Computed values

PBEsol predicts that orthorhombic Ti<sub>2</sub>LaKO<sub>6</sub> in Amm2, #38 has a bulk modulus B of 164 GPa.
Measurements on GaAl3N4 (alloy, P63mc) find a band gap of 5.2 eV (film, doped, 295 K, photoluminescence). HSE06@PBE predicts that cubic GaAl<sub>3</sub>N<sub>4</sub> in Pm-3m, #221 (under 4 GPa pressure) has a computed direct band gap of 3.367 eV.
PBE+D3(BJ) gives monoclinic MoW<sub>3</sub>S<sub>6</sub>Te<sub>2</sub> in Pm, #6 an E<sub>f</sub> of -0.7 eV per atom.
GFN1-xTB (tight binding) gives 4H-Cu (remark: without LO-TO splitting) a highest Γ-point phonon frequency of 148 cm-1.